strontium nitride fluoride in Fd-3m, Vac_Sr^×, Sr-rich
functional: DFT (r2SCAN)
energy of formation with atoms fixed at their unrelaxed positions: 4.95 eV
change in total magnetization: 2 μB

Ca0.5In0.5Te in Fm-3m, random substitutional alloy
functional: r²SCAN+rVV10
atomic volume: 31.2 A^3/atom

alpha-Fe2O3 in R-3c
functional: r²SCAN+U
formation energy: -1.70 eV per atom
measured: formation enthalpy = -824.2 kJ/mol, or -1.708 eV/atom (haematite, 298.15 K)

silver bismuth oxide Ag25Bi3O18 in P-3, F_O, 6g site at fractional coordinates 0.16, 0.46, 0.06, in equilibrium with the competing phases the host would decompose into
functional: r²SCAN with HSE06 band edges
remark: further charges may be stable
defect formation energy at mid-gap: 0.26 eV

intermetallic SrCa2Zn4(101) surface in Immm, half a plane of Sr termination above Ca
functional: DFT (r2SCAN)
WF: 2.65 eV

Ti3Al0.75In0.25C in Pm-3m, random alloy
functional: DFT (r2SCAN)
formation energy: -0.66 eV per atom

barium erbium copper sulfide BaErCuS3 in Cmcm, Vac_Er^×, Er-rich
functional: DFT (r2SCAN)
energy of formation with atoms fixed at their unrelaxed positions: 8.97 eV

Al2MgN4Si in I-42m, Si_Al
functional: r²SCAN with HSE06 band edges
transition level ε(+1/0) measured from the VBM: 4.40 eV
transition level ε(+1/0) measured down from the CBM: 0.08 eV

barium hafnium vanadium oxide BaHfV2O8 in P-3m1, (10-12) surface, O termination above O
functional: DFT (r2SCAN)
E − E_VBM of occupied surface states: 0.48 eV
energy of the lowest unoccupied surface state below the CBM: 0.13 eV
mean of the two principal surface stresses (tension positive): 1.0 N/m

BiSbSe3(001) surface in Pnma, Se termination above Sb, from the bulk band edges
functional: r²SCAN+rVV10
VBM depth below vacuum: 5.58 eV

holmium orthoniobate(010) surface in C2/c, 2 O termination above Ho, from the bulk band edges
functional: hybrid DFT (HSE06)
remark: 4f levels left out
electron affinity χ: 3.27 eV

α-Bi2O3 in P21/c
functional: DFT (r2SCAN)
atomic volume: 16.7 A^3/atom
measured: volume = 16.51 Å³/atom (diffraction)

intermetallic Mg2PtZn3(0001) surface in R-3m, 3 Zn termination above Mg
functional: DFT (r2SCAN)
WF: 4.65 eV

o-hafnium(IV) oxide in Pca21, Y_Hf
functional: hybrid DFT (HSE06)
M_tot (q = 0): 1 μB
M_tot (q = -1): 0 μB

strontium silver vanadium oxide SrAg2V4O12 in P4/nbm, (110) surface, half a plane of SrAg termination above 2 O
functional: DFT (r2SCAN)
E_surf: 0.71 J/m²

ZnSe0.244Te0.756 in F-43m, random substitutional alloy
functional: r²SCAN+rVV10
mixing energy: 13.5 meV per atom
regular-solution interaction parameter: 0.147 eV per shared site
mass per unit volume: 5.65 g cm⁻³
unit-cell volume increase over the Vegard value: -0.1 %